First-principles data

## HfVO₄(001) surface (P2₁/c), t_film = 9.7 Å
hybrid DFT (HSE06) results
largest on-site spin moment: 0.817 μB

## Hf₂ZrV₂Se₁₀ (C2/m), phosphorus on the selenium site (next to 2 Hf and 1 V), 5% P doping
vdW-DF2 results
largest on-site spin moment: 1.362 μB

## delafossite CuInO2 (R-3m), W substituting for Cu, 1 in 7
AM05 results
largest on-site spin moment: 0.599 μB

## Cs₂IrOCl₅(001) surface (Cmcm), t_film = 4.3 Å
DFT-PBEsol results
largest on-site spin moment: 0.727 μB

## CrAlSe₃ (Cmc2₁), nanosheet, number of layers: 1
MVS results
largest on-site spin moment: 3.244 μB

## Ca₂CuF₈(100) surface (C2/m), t_film = 4.4 Å
GAM results
largest on-site spin moment: 0.467 μB

## Mg₅CuO₆ (C2/m), gold on the copper site, sublattice concentration 1/4
DFT-PBEsol results
largest on-site spin moment: 0.529 μB

## SrMoF6 (P312)
DFT-PBEsol results
largest on-site spin moment: 1.234 μB

## Sr2FeTaO6 (P21/c)
r2SCAN-L results
remark: not the ground state
largest on-site spin moment: 4.010 μB

## HfFe₄Ge₆(001) surface (I4̄2m), t_film = 4.3 Å
PBEsol+SOC results
largest on-site spin moment: 2.401 μB
maximum absolute m_orb over all atomic sites: 0.089 μB

## B-tantalum pentoxide, iridium on the tantalum site, sublattice concentration 1/8
r2SCAN+D3(BJ)-ATM results
remark: doubtful: the result may have an error that comes from the set-up or the analysis
largest on-site spin moment: 0.797 μB

## TaNbMoMn(110) surface (P4mm), t_film = 6.6 Å
MS0 results
largest on-site spin moment: 3.370 μB

## Cs₂NaTiCl₆(110) surface (Fm3̄m), t_film = 14.6 Å
hybrid DFT (HSE06) results
largest on-site spin moment: 0.877 μB

## Rb₂AgCoCl₆ (Fm3̄m), gold on the cobalt site, sublattice concentration 1/4
hybrid DFT (HSE06) results
largest on-site spin moment: 2.286 μB

## cesium hexachlororuthenate(IV) (Fm3̄m), (110) surface, t_film = 10.7 Å
DFT (r2SCAN) results
largest on-site spin moment: 1.459 μB

## TlCrO2Cl2 (Pmm2), sheet, 2 layers
DFT (r2SCAN) results
largest on-site spin moment: 2.919 μB

## KAs₄O₆Br (P6/mmm), neutral arsenic vacancy, cell size N_atoms = 36
DFT (r2SCAN) results
largest on-site spin moment: 0.289 μB

## InCrO₃(001) surface (Pnma), t_film = 7.7 Å
r2SCAN+rVV10 results
remark: not the ground state
largest on-site spin moment: 2.526 μB

## TiMnO4 (P2/c)
DFT (r2SCAN) results
remark: not the ground state
largest on-site spin moment: 2.603 μB

## NaRuBi₂O₆ (P2₁/c)
HISS results
remark: not the ground state
largest on-site spin moment: 1.907 μB

## delafossite LaCuO2 (R-3m), As substituting for Cu, 1 in 8
DFT (r2SCAN) results
remark: doubtful: differences from other cells or methods may come from unequal k-meshes, smearings or other settings
largest on-site spin moment: 0.444 μB

## LiLa2RuO6 (C2/m)
r2SCAN+rVV10 results
remark: not the ground state
largest on-site spin moment: 2.056 μB
lab value: LiLa2RuO6 (P21/c): ordered moment = 2.2 μB (powder, for Ru, neutron diffraction)

## Eu2PI (R-3m), (11-20) surface, 4.3 Å film
DFT-PBEsol results
largest on-site spin moment: 6.810 μB

## silver chromium thiophosphate (P2/c)
rVV10 results
remark: not the ground state
largest on-site spin moment: 2.759 μB

## VH₄O₂I₂ (C2/m)
DFT (r2SCAN) results
largest on-site spin moment: 2.576 μB

## VAlO₃(100) surface (P2₁/m), t_film = 14.7 Å
vdW-DF2 results
remark: not the ground state
largest on-site spin moment: 1.867 μB

## CaGd₂O₄ (Fd3̄m)
SOGGA results
largest on-site spin moment: 6.774 μB

## Na₂MnGeO₄ (Pc)
DFT (r2SCAN) results
largest on-site spin moment: 4.177 μB

## CrSnO2 (P63/mmc), Cu substituting for Cr, 1 in 8
PBEsol+U results
largest on-site spin moment: 3.052 μB

## GdTl₉Te₆ (I4/m)
r2SCANh results
largest on-site spin moment: 7.092 μB

## Ni4ZnO5 (C2/m), (100) surface, 4.3 Å film
HISS results
remark: not the ground state
largest on-site spin moment: 1.559 μB

## KRuPb₂O₆(010) surface (P2₁/c), t_film = 6.3 Å
HSEsol results
largest on-site spin moment: 0.810 μB